Simulation summary

Formula	Symmetry	System	lab value	Method	Remark	Calculated band gap [eV]
LiAs3O8	C2/m	+1.5% biaxial strain in the (001) plane	-	GW (G0W0 from HSE06)	-	4.37
Ca2ScTaO6	Fm-3m	-	-	GW (G0W0 from r2SCAN)	-	5.24
GeSeS	P4/mbm	-	-	PBEsol	-	0.00
anticotunnite lithium oxide	-	+0.75% uniaxial strain along [001]	unstrained Li2O (Fm-3m): band gap 8.0 eV (single crystal)	HSE06	-	7.47
Co6Al5Ga3	Pm	Pm order with 42% unlike pairs	-	PBEsol	-	0.00
silver aluminium sulfide	R3m	-	AgAlS2 (I-42d): band gap 3.13 eV (single crystal, room-temperature gap)	HSE06	-	2.73
CdLaPSe	R-3m	-	-	r2SCAN	doubtful: two programs disagree under PBEsol	1.10
In2Rh4HfSi	P4/mmm	+1% biaxial strain in the (001) plane	-	HSEsol	-	0.00
C10H10Cl2HgN6O2	P-1	at 1 GPa	-	HSE06+D3	-	3.61
PdGeS2Te	C2/m	-	-	OFR2	-	0.96
HfSiC2	R3m	-	-	HSE06	-	1.46
ordered K0.5Na0.5Sr0.5Ca0.5I3	R3	-	-	HSE06	-	4.96